- trigonal SnSi5 [P3m1, no. 156]: HSE calculated smallest direct gap 0.952 eV
- monoclinic GeSi3O8 [C2, no. 5], -1.6% [010] uniaxial strain: GGA-PBEsol electron band mass 0.60 m_0
- CuAl5 [Amm2]: GGA-PBEsol calculated Eg 0.0 eV
- h-BN [P63/mmc], started as P63/mmc: rev-vdW-DF2 unit cell dimension a 2.510 angstrom, c-axis lattice parameter 6.548 angstrom, crystallographic density Dx 2.307 g/cm^3, mean NN distance 1.449 angstrom, closest interatomic contact involving boron 1.449 angstrom; vs measured: a = 2.49 Å (graphite-like layered), density 2.27 g/cm³ (h-BN)
- monoclinic Hf2ZrTiS8 [P2/m, no. 10]: SevenNet-0+D3(BJ) (machine-learned potential) bulk modulus B0 45 GPa
- B3 ZnO: GGA-PBEsol (remark: without LO-TO splitting) top zone-centre optical mode 385 cm^-1; vs measured: ZnO (P63mc): highest zone-centre phonon 552 cm⁻¹ (the silent B1 mode, at 10 K, by inelastic neutron scattering, on a single crystal)
- TaNbCN [Pmm2]: r2SCAN+rVV10 DOS near EF (about ±0.2 eV) 0.527 states/eV per atom, average Fermi velocity 3.748 10⁵ m/s
- cubic KNaZn2F6 [Fm-3m, no. 225]: LAK calculated smallest direct gap 4.222 eV